BiTiSr2O6 (P4/mmm), on the lattice of Sr2TiNbO6 by DFT (LDA) -> density of states within about 0.2 eV of the Fermi energy 0.082 states/eV per atom
CrOF, atomically thin sheet by DFT-HSE06 -> IP 8.4 eV
Mg6S4TeSe (P3), -2.4% biaxial strain in the (0001) plane by PBE0@PBE -> theoretical minimum direct band gap 4.250 eV
GaAuOS (P3m1) by SevenNet-l3i5 (machine-learned potential) (remark: without LO-TO splitting) -> maximum zone-center phonon frequency (no LO-TO splitting) 335 cm^-1
ZnCu2Ni (P4/mmm), at 4.5 GPa by DFT-PBEsol -> density of states within about 0.2 eV of the Fermi energy 0.273 states/eV per atom, ⟨vF⟩ 6.452 10⁵ m/s, direction-averaged Drude plasma frequency 5.980 eV, Drude ħω_p (ab-plane component) 6.597 eV, c-axis Drude plasma frequency 4.501 eV, orientation-averaged ρλ product 11.07 10⁻¹⁶ Ω m²
BiInSb4Te9, sheet, +1.6% biaxial strain in its plane by HSE06@PBE (remark: doubtful) -> electron affinity (EA) 4.4 eV
BiSb3S6, atomically thin sheet by DFT-PBEsol -> electron affinity (EA) 5.2 eV
SnTiZr2S8 (P2/m), +1.5% uniaxial strain along [100] by PBE+D3(BJ) -> unit-cell parameter a 6.359 Å, cell parameter along the b axis 3.567 Å, lattice constant c 11.25 Å, volumetric mass density 3.940 g/cc, mean distance to the closest neighbouring atom 2.514 Å, minimum first-shell distance around Ti 2.451 Å
B2 RhY, -2.25% uniaxial strain along [001] by revPBE -> mean atomic volume 20 Å³/atom [lab value: unstrained RhY (Pm-3m): volume = 19.77 Å³/atom (diffraction)]
HfPtSi (F-43m), on the lattice of TiPtSi by DFT-PBEsol (remark: without LO-TO splitting) -> maximum zone-center phonon frequency (no LO-TO splitting) 317 cm^-1
W2SSe3 (P3m1), -2.4% biaxial strain in the (0001) plane by HSE06@PBE -> theoretical minimum direct band gap 2.238 eV
Sn2Si3CGe4 (R3m), +3% biaxial strain in the (0001) plane, other dimensions held by DFT-PBE -> theoretical bandgap 0.0 eV